{"compound": "TaGe2", "space_group": "P4/nmm", "method": "WC", "average volume per atom [Å3/atom]": 17, "lab value": "TaGe2 (P6222): volume 15.79 Å³/atom (diffraction)"}
{"compound": "NaAlAsH", "space_group": "P63mc", "system": "at p = 12 GPa", "method": "r2SCAN", "min. optical phonon freq. at Γ (imag. as negative) [1/cm]": 93.33, "⟨ε∞⟩": 6.159, "isotropically averaged refractive index n(λ → ∞)": 2.482, "birefringence Δn (ne − no)": -0.361}